Formula  Symmetry  Method  Result  observed
Zr2NiP2  P63/mmc  r2SCAN meta-GGA  density 6.27 g/cm³; energy above competing phases -46 meV/atom; cohesive energy 5.98 eV/atom; states at Fermi level 0.15 per eV per atom  -
natisite-type GeNa2O5Ti  -  r2SCAN meta-GGA  density 3.61 g/cm³; energy above competing phases -12 meV/atom; cohesive energy 5.21 eV/atom  density = 3.56 g/cm³ (single crystal, X-ray density, X-ray diffraction)
zircon-type AsO4Yb  -  r2SCAN meta-GGA  largest atomic moment 0.97 μB; magnetisation 0.00 T  -
H6MgO6Sn  P1  DFT (PBEsol)  density 3.72 g/cm³  H6MgO6Sn (schoenfliesite, Pn-3): density = 3.483 g/cm³
Mg3Na2Pb2  Ibam  r2SCAN meta-GGA  energy of formation -0.19 eV/atom  -
Cl2Pd  C2/m  HSE06 with spin-orbit coupling  theoretical band gap 2.17 eV  -
BaF4Pb  R-3m  r2SCAN meta-GGA  volume 18.5 Å³/atom  -
BaLiPdSi2  P4/nmm  r²SCAN+rVV10  theoretical band gap 0.00 eV  -
Cl3I  P-1  HSE06 hybrid DFT  theoretical band gap 2.63 eV  -
GaNaPRh2  I4mm  r²SCAN+rVV10  volume 16.3 Å³/atom  -
AgF6NaPb2  R3  r²SCAN+rVV10  net moment 0.00 μB/atom  -
ordered GeSe0.5S0.5  P63mc  r2SCAN meta-GGA  electronic permittivity by r2SCAN 13.94  -
LiOTl  P3m1  rev-vdW-DF2  energy of formation -1.20 eV/atom  -
CaNaSb  F-43m  r²SCAN+rVV10  energy of formation -0.94 eV/atom  -
L12 Ni3Si  -  r2SCAN meta-GGA  density 8.15 g/cm³; cohesive energy 5.09 eV/atom; states at Fermi level 0.51 per eV per atom  density = 7.91 g/cm³ (X-ray)
MnO6SrTc2  R3  r²SCAN+U  density 6.13 g/cm³; energy above competing phases 50 meV/atom  -
FeSi-type MnSi  -  DFT (PBE)  theoretical band gap 0.00 eV  band gap = 0 eV (a metal, no gap)
Mn4PdAg  P4/mmm  r2SCAN meta-GGA  density 7.89 g/cm³; cohesive energy 3.50 eV/atom; states at Fermi level 0.579 per eV per atom  -
CMn4Rh4  P4/mmm  DFT (PBE)  volume 12.7 Å³/atom  -
As4Mn3NiSr2  C2/m  r2SCAN meta-GGA  volume 22.0 Å³/atom  -
BiNa2Sb  P21/c  r²SCAN+rVV10  theoretical least direct gap 0.62 eV  -
AlB4O12Sc3  R32  r2SCAN meta-GGA  energy of formation -3.00 eV/atom  -
vacancy-ordered double perovskite Cs2I6Te  -  DFT (PBE)  theoretical band gap 1.41 eV  optical gap = 1.59 eV (UV-vis reflectance)
Mn2O5P  C2/c  r²SCAN+U  largest altermagnetic splitting 0.29 eV; mean altermagnetic splitting 0.067 eV; lead of the best altermagnetic order over the best other 0.0 meV per magnetic atom  -
LiLu3O5  Cmcm  HSE06 hybrid DFT  volume 12.3 Å³/atom  -
Na4O6Rb2  P-6m2  HSE06 hybrid DFT  volume 15.5 Å³/atom  -
beta-Fe2O5P  I41/amd  HSE06 hybrid DFT  density 4.13 g/cm³  Fe2O5P (Pnma): density = 4.18 g/cm³ (single crystal, direct density measurement)
TlLaHf2S6  Pmc21  r²SCAN+rVV10  shear modulus 37 GPa; Young's modulus 96 GPa  -
BaSn2As2  P-3m1  a fit to the RPA's screening (on r²SCAN's bands)  inverse range of the screening 1.15 Å⁻¹  -
FeO4W  Pc  r²SCAN+U  theoretical least direct gap 1.58 eV  -
Ag2Fe4S5Se2  C2  r2SCAN meta-GGA  energy of formation -0.41 eV/atom  -
AcCsPo2  R3m  HSEsol  energy of formation -1.47 eV/atom  -